Calculated properties

## Pb2HfTiO6 in Fm-3m, +2.4% uniaxial strain along [110], other dimensions held
mBJ results
remark: doubtful
hole eff. mass (directional harmonic avg.): 0.570 mₑ

## ordered Sn0.2Si0.8 in R3m, +1.5% biaxial strain in the (0001) plane
PBEsol results
strain energy per atom: 5.083 meV atom⁻¹
mean biaxial stress (tension positive): 2.404 GPa

## Li2MnCoP2 in P-4m2, +0.5% biaxial strain in the (001) plane
MACE-MPA-0 (machine-learned potential) results
V/N: 13 Å^3/atom

## HfNbTi2Si4 in Pmmm, +1.6% biaxial strain in the (100) plane
PBE results
average DOS within approximately ±0.2 eV of the Fermi level: 0.580 states/eV per atom
strain energy per atom: 5.061 meV atom⁻¹
mean biaxial stress (tension positive): 3.002 GPa

## ZrTiN2 in P4/mmm
PBEsol results
V/N: 11 Å^3/atom

## Cd4SnS6 in Cc
PET-OMat-S+D3(BJ) (machine-learned potential) results
incompressibility: 37 GPa

## In5AlP6 in Cm
PBEsol results
V/N: 24 Å^3/atom

## MoZrS4 in Cmmm, at 1 GPa
GFN1-xTB (tight binding) results
remark: doubtful: it relaxed to a cell whose proportions differ from the given one's by over 8%
V/N: 21 Å^3/atom

## Sr2BN2I in R-3m
PET-OMAD-S (machine-learned potential) results
Voigt–Reuss–Hill shear modulus: 11.81 GPa
Young's modulus (Voigt–Reuss–Hill average): 32.49 GPa
elastic tensor component C11: 76.92 GPa
elastic tensor component C12: 33.24 GPa
elastic tensor component C13: 25.43 GPa
elastic tensor component C33: 69.59 GPa

## magnesium pyrophosphate in C2/m, on the lattice of Mg2As2O7
r²SCAN results
average nearest-neighbour interatomic distance: 1.653 angstrom
avg. NN distance at the P site (4 neighbors): 1.550 angstrom

## germanium-III
PET-MAD-S 1.6 (machine-learned potential) results
V/N: 21 Å^3/atom
expt.: volume 20.45 Å³/atom (diffraction)

## Ti2N2ClBr in Pmm2, +1.5% biaxial strain in the (001) plane
GW (G0W0 from PBEsol) results
calculated minimum direct band gap: 1.543 eV